crystal	space group	measured	method	volume [Å³ per atom]
rutile VO2	P42/mnm	volume 9.77 Å³/atom (diffraction)	BEEF-vdW	10
In1 Rh2 V2 Zn1	P4mm	-	r2SCAN+D3(BJ)-ATM	15